| Compound | Symmetry | System | Method | Conduction band minimum below the vacuum level [eV] | experimental value |
|---|---|---|---|---|---|
| ordered Sc0.5In0.5N | Pmma | (100)-oriented surface, film 11.3 angstroms in thickness | SCAN+rVV10 | 3.97 | - |
| 2H-SnS2 | P-3m1 | sheet, 3 layers | r2SCAN+D3(BJ) | 5.13 | SnS2 (P-3m1): electron affinity = 4.2 eV |
| HgSe (mercury selenide) | Pmmn | (100)-oriented surface, film 10.8 angstroms in thickness | DFT (PBEsol) | 4.93 | - |
| IrBiSe | P2_1/c | (001)-oriented surface, film 9.5 angstroms in thickness | BEEF-vdW | 4.64 | - |
| ZrSnSe4 | Cmc21 | sheet, 3 layers | r2SCAN+D3(BJ) | 4.21 | - |
| monoclinic cesium tin chloride | - | (001)-oriented surface, film 23.0 angstroms in thickness | r2SCAN meta-GGA | 3.01 | CsSnCl3 (Pm-3m): electron affinity = 3.47 eV (film, IPES aligned with DFT DOS) |
| Rb2KRhF6 | Fm-3m | (110)-oriented surface, film 12.6 angstroms in thickness | vdW-DF3-opt1 | 2.62 | - |
| TiTaO4 | P2_1/c | (001)-oriented surface, film 10.1 angstroms in thickness | r2SCAN meta-GGA | 3.96 | - |
| CsCNSe | Pnma | (100)-oriented surface, film 12.1 angstroms in thickness | BLYP | 1.43 | - |
| Y2CS | P6_3/mmc | (11-20)-oriented surface, film 3.7 angstroms in thickness | HSE06 hybrid DFT | 1.88 | - |
| ordered PbSe0.4Te0.6 | R-3m | (11-20)-oriented surface, film 8.9 angstroms in thickness | MS1 | 3.67 | - |
| Ca3FeN3 | Cmcm | (001)-oriented surface, film 9.9 angstroms in thickness | r2SCAN meta-GGA | 2.87 | - |